DFT results

| Crystal | Space group | expt. | Theory | Result |
|---|---|---|---|---|
| HfPt7 | I4/mmm | - | LAK | density of electronic states g(E) within roughly 0.2 eV on either side of the Fermi level 0.833 states/eV per atom |
| tetragonal Au₃Cd | No. 139 | Au3Cd (P4/mmm): volume 17.46 Å³/atom (diffraction) | BEEF-vdW | mean atomic volume 19.3 Å3/atom |
| CaSc2O4 | Pnma | - | MN12-SX | theoretical band gap 5.47 eV |
| tetragonal Ti₇Bi | No. 139 | - | DFT (r2SCAN) | enthalpy of formation -0.06 eV/atom |